| Compound | Space group | System | Functional | Remark | E<sub>vac</sub> − E<sub>VBM</sub> [eV] | expt. |
|---|---|---|---|---|---|---|
| AlSb | - | (110) surface plane, 13.2 Å film | DFT (PBE) | - | 4.82 | ionisation energy = 5.22 eV (single crystal, (110) face, 2e+17 carriers per cm³, 300 K, p-type, photoemission threshold) |
| GeSi2N4 | P21/m | (010) surface, 6.0 Å film | revTPSS | - | 6.20 | - |
| In2GaPAs2 | Imm2 | (100) surface, 6.3 Å film | DFT (PBE) | - | 4.99 | - |
| tetragonal ordered PbS<sub>0.25</sub>Se<sub>0.75</sub> | P4/mmm | (110) surface plane, 15.1 Å film | r2SCAN+rVV10 | - | 4.51 | - |
| monoclinic ordered SnS<sub>0.5</sub>Se<sub>1.5</sub> | Cm | two-dimensional (2D) nanosheet, 2 layers | TPSS | doubtful | 6.03 | - |
| karrooite (MgTi<sub>2</sub>O<sub>5</sub>) | - | (001) surface plane, 5.1 Å film | DFT (PBEsol) | - | 6.07 | - |
| BiInBr<sub>6</sub> | - | neutral Bi vacancy (V<sub>Bi</sub>) in a sheet, under +2.4% of biaxial strain in its plane, 32-atom cell | DFT (PBEsol) | - | 6.89 | - |
| chalcopyrite CuGaSe<sub>2</sub> | - | (110) surface plane, 4.0 Å film | DFT (PBE) | - | 5.57 | - |
| BN | P-6m2 | sheet, 2 layers | MS2 | doubtful | 5.94 | - |
| ScInN2 | R-3m | (11-20) surface, 9.9 Å film | DFT (PBEsol) | - | 4.33 | - |
| rhombohedral ReAg<sub>2</sub>Cl<sub>6</sub> | R-3 | two-dimensional (2D) nanosheet, 2 layers | DFT-LDA | - | 6.27 | - |
| α-quartz SiO<sub>2</sub> | P3<sub>2</sub>21 | (0001) surface plane, 9.2 Å film | r2SCAN+rVV10 | - | 8.76 | SiO2 (amorphous): ionisation energy = 9.4 eV |
| GaSe | P-6m2 | sheet, 2 layers | PBE+D3(BJ) | - | 5.44 | GaSe (P-6m2): ionisation energy = 5.4 eV (ultraviolet photoemission in ultrahigh vacuum) |
| monoclinic NaSbO<sub>2</sub> | C2/c | (001) surface plane, 4.4 Å film | HSE06@PBE | - | 5.69 | - |
| orthorhombic Ta<sub>2</sub>O<sub>5</sub> | Cmmm | (100) surface plane, 3.9 Å film | DFT (PBE) | - | 6.76 | - |
| orthorhombic TiSiO<sub>4</sub> | Cmmm | (100) surface plane, 12.6 Å film | DFT (PBE) | - | 7.56 | - |